DFT results

compound  space group  system  functional  atomic volume [Å³ per atom]  expt.
Li₂TaNbO₆  #44  -  HSE  12  -
WMo2  P-1  +3% biaxial strain in the (010) plane  HISS  16  -
ZnO (zinc oxide)  #186  -  r2SCAN+D4  12  -
Cd3ZnO4  P-43m  +1% biaxial strain in the (110) plane  HISS  15  -
Th₂NAsO  #156  (0001) in-plane biaxial strain of +0.5%  r2SCAN+D3(BJ)-ATM  20  -
WVSiGe₃  #38  -  PET-OMat-S (machine-learned potential)  15  -
CrSi2-type tantalum digermanide  -  at 20 GPa  HSE12s  14  TaGe2 (P6222) at ambient pressure: volume = 15.79 Å³/atom (diffraction)
Zr₄AuGe  #97  -  HSE  21  -
In3GaB2Sb6  P3m1  -  GGA-PBEsol  28  -
Rb₂NaTa₃O₉  #164  -  GGA-PBEsol  13  -
Ta₂Cr  #129  -  GAM  16  -
CdZn7S6Se2  P3m1  -  PET-OMAD-S (machine-learned potential)  21  -
γ-magnesium orthosilicate  -  -  PET-OMAD-S (machine-learned potential)  9  volume = 9.36 Å³/atom (diffraction)
LaCuO₃  #167  -  r²SCAN  11  volume = 11.54 Å³/atom (diffraction)
Sc₃Ag₂Zn  #123  -  MACE-MPA-0 (machine-learned potential)  20  -
rock-salt SrO  Fm-3m  -  rigid-ion Morse (force field)  17  volume = 17.19 Å³/atom (298 K, diffraction)